Computed values

TaWCo6 (P-6m2, hexagonal), biaxial ε∥ = +2%, (10-10) plane by EAM (force field) → strain energy per atom -0.538 meV atom⁻¹, average in-plane stress (tensile positive) 1.808 GPa
W2TiVO8 (Cmm2, orthorhombic) by LAK (remark: doubtful: it includes the strain energy of another functional's geometry) → enthalpy of formation -2.56 eV/atom
Rb2K3Cl5 (C2/m), -2% biaxial strain in the (001) plane by SevenNet-0+D3(BJ) (machine-learned potential) → cell volume per atom 27.9 Å³ per atom
Mg2SnSiN4 (C2, monoclinic), biaxial ε∥ = +3.6%, (001) plane by SevenNet-l3i5 (machine-learned potential) → cell volume per atom 13.0 Å³ per atom
HfSnS2Se2, sheet, +1% uniaxial strain along a shortest lattice vector by r2SCAN → calculated VBM–CBM gap 0.19 eV
YCdInO4 (R3m, rhombohedral), pressure: 7.5 GPa by PBEsol → calculated direct band gap 1.168 eV
CoNi2Cu (R3m, rhombohedral), -1.2% strain applied along the [11-20] axis by EAM (force field) → strain energy per atom 1.092 meV atom⁻¹, applied uniaxial stress (σ > 0 for tension) -2.672 GPa
WMoTe4 (C2/m, monoclinic), +0.75% strain applied along the [010] axis by rev-vdW-DF2 → a 28.77 Å, lattice parameter b 3.562 Å, c-axis length 6.116 Å, crystal density 8.568 g/cm³, average nearest-neighbor distance 2.732 Å, smallest first-neighbour distance of tungsten 2.732 Å
GeSi5N8 (Pm) by PBE → calculated direct band gap 4.075 eV
manganese aluminum boride MAB phase (Cmmm, orthorhombic), under uniaxial strain of -2.4% in the [100] direction, other dimensions fixed by PBE → density of electronic states g(E) within roughly 0.2 eV on either side of the Fermi level 0.491 states/eV per atom, spin polarization near the Fermi level 35.68 %, largest local magnetic moment (spin contribution) 0.397 μ_B, strain energy per atom 7.994 meV atom⁻¹, applied uniaxial stress (σ > 0 for tension) -11.93 GPa [measured: unstrained Mn2AlB2 (Cmmm): ordered moment 0.71 μB (for Mn, 1.6 K, neutron powder diffraction)]
ZrReSe4 (P-6m2), +1.6% uniaxial strain along [11-20] by PBE+D3(BJ) → mean ε_trans -0.665 %
Ga3NO3 (R-3m, rhombohedral) by PBE → cell volume per atom 10.7 Å³ per atom
PtNiCo2 (P4mm, tetragonal) by PBE → enthalpy of formation 0.04 eV/atom
Cd4Te3Se (Pm-3m) by PBEsol → density of electronic states g(E) within roughly 0.2 eV on either side of the Fermi level 0.384 states/eV per atom, polycrystalline shear modulus in the Voigt-Reuss-Hill approximation 24.02 GPa, Hill-averaged Young's modulus 63.48 GPa, stiffness matrix element C11 108.8 GPa, stiffness matrix element C12 34.53 GPa, stiffness matrix element C44 17.82 GPa
hexagonal pentatantalum trisilicide by revPBE → calculated VBM–CBM gap 0.00 eV [measured: band gap 0 eV (hexagonal, metallic, no gap)]
B1 gallium phosphide, pressure: 1.5 GPa by vdW-DF-cx (remark: doubtful: it includes the strain energy of another functional's geometry) → H − H(P63/mmc) -262.1 meV atom⁻¹